First-principles data

hcp Ag, under 1.5 GPa pressure / PET-OMat-S (machine-learned potential) / mean atomic volume: 17.5 Å³/atom; vs expt.: Ag (P63/mmc) at ambient pressure: volume 17.81 Å³/atom (diffraction)
ordered Cd0.5Mg0.5S [P3m1, no. 156] / PET-OMAD-S (machine-learned potential) / mean atomic volume: 23.6 Å³/atom
Cu3Au-type PtCu3 / DFT-PBEsol / polycrystalline Poisson's ratio ν (Hill average): 0.352 / longitudinal wave velocity of the polycrystalline aggregate: 4.679 km/s / isotropic aggregate V_S: 2.235 km/s / Debye temperature Θ_D from the average sound velocity: 323.7 K
white tin (Sn), (001) plane strained biaxially by +1% / DFT-PBEsol / lattice parameter a: 5.887 Å / c lattice constant: 3.142 Å / crystallographic density D_x: 7.243 g/cc / ⟨d_NN⟩: 3.046 Å / minimum first-shell coordination distance d_min of Sn: 3.046 Å / longest Sn bond length in the first coordination shell: 3.142 Å; vs expt.: unstrained Sn (β (white), I41/amd): density 7290 kg/m³ (293 K); unstrained Sn (β, white, tetragonal, I41/amd): a = 5.831, c = 3.182 Å (293 K)
shandite-type Ni3Sn2S2 [R-3m, no. 166], uniaxial strain ∥ [0001]: +2.4%, transverse dimensions constant / DFT (LDA) / calculated band gap: 0.00 eV; vs expt.: unstrained Ni3Sn2S2 (R-3m): band gap 0 eV (metallic, no gap)
A15 V3Pt [Pm-3n] / PET-OMAD-S (machine-learned potential) / longitudinal wave velocity of the polycrystalline aggregate: 5.734 km/s / isotropic aggregate V_S: 3.042 km/s / Debye temperature Θ_D from the average sound velocity: 426.0 K
HfMoC [P3m1, no. 156] / revPBE / density of states N(E) averaged over approximately E_F ± 0.2 eV: 0.643 states/eV per atom / Fermi velocity averaged over the Fermi surface: 2.074 10⁵ m/s / direction-averaged ω_p: 2.138 eV / intraband plasma energy for polarisation parallel to the basal plane: 2.224 eV / c-axis Drude plasma frequency: 1.954 eV / ρ × λ (directional average): 22.62 10⁻¹⁶ Ω m²
TaNbC [P3m1, no. 156] / DFT (r2SCAN) / mean atomic volume: 14.0 Å³/atom